Calculated properties

Calculations on RbTaSCl4 in C2 (+2% biaxial strain in the (010) plane) with PBEsol yield a lowest optical phonon at the zone centre (negative if imaginary) of 24.36 cm⁻¹, a mean electronic relative permittivity of 3.709 and a long-wavelength refractive index (mean over directions) of 1.926.
With PBEsol, we obtain for tetragonal BaSr$_{2}$La in #123 a bulk modulus of 14 GPa.
Calculations on trigonal Mg$_{8}$SeTe$_{7}$ in #156 with PET-OMat-S (machine-learned potential) yield a shear modulus (Hill average) of 12.30 GPa, a Young's modulus (Hill average) of 33.03 GPa, an elastic constant C11 of 53.06 GPa, an elastic constant C12 of 29.20 GPa, an elastic constant C13 of 23.71 GPa and an elastic constant C33 of 55.64 GPa.
With HSE06, we obtain for rhombohedral YGaF$_{6}$ in #148 (using the InGaF$_{6}$ cell parameters) a computed band gap of 9.42 eV.
With rVV10, we obtain for MoSSe in P3m1 a computed smallest direct gap of 0.991 eV.
Calculations on tetragonal MgY$_{2}$Ag in #123 with PBEsol yield a bulk modulus of 55 GPa.
With PET-OMat-S (machine-learned potential), we obtain for KRbLaSbSe4 in P2/m a lowest optical phonon at the zone centre (negative if imaginary) of -47.93 cm⁻¹.
Calculations on half-Heusler NbIrSn (under biaxial strain of +0.8% in the (001) plane) with r²SCAN yield an energy relative to the unstrained cell of 2.129 meV/atom and a mean in-plane stress, positive in tension of 2.277 GPa.
With r²SCAN, we obtain for ZnS in P3m1 (+2% biaxial strain in the (10-10) plane) a volume of 20.0 Å³/atom. In the lab, unstrained ZnS (8-layer polytype, P63mc) shows a volume of 19.71 Å³/atom (diffraction).
With vdW-DF2, we obtain for Mg3PI3 in Pm (remark: without LO-TO splitting) a highest zone-center phonon of 383 cm-1.
With LC-ωPBE, we obtain for Li2SiSSe2 in Imm2 a computed band gap of 6.33 eV.
Calculations on monoclinic Cs$_{3}$RbHFBr$_{2}$ in #6 with PBEsol yield a formation energy of -1.62 eV/atom.